{"formula": "ordered In0.5Ga0.5S", "sg": "#123", "xc": "DFT-PBEsol", "bulk modulus [GPa]": 70}
{"formula": "In3PAs2", "sg": "#119", "xc": "PBE0", "calculated smallest direct gap [eV]": 0.941, "measured": "In3PAs2 (alloy, F-43m): band gap 0.7 eV (0 K, transmission edge and photoluminescence)"}
{"formula": "V7CrAs2P4", "sg": "Cmcm", "xc": "DFT-PBE", "net magnetic moment [μB/atom]": 0.00}
{"formula": "AgBiPCl", "case": "2D slab, biaxial in-plane strain ε = +2%", "xc": "DFT (r2SCAN)", "remark": "doubtful", "electron affinity [eV]": 3.35}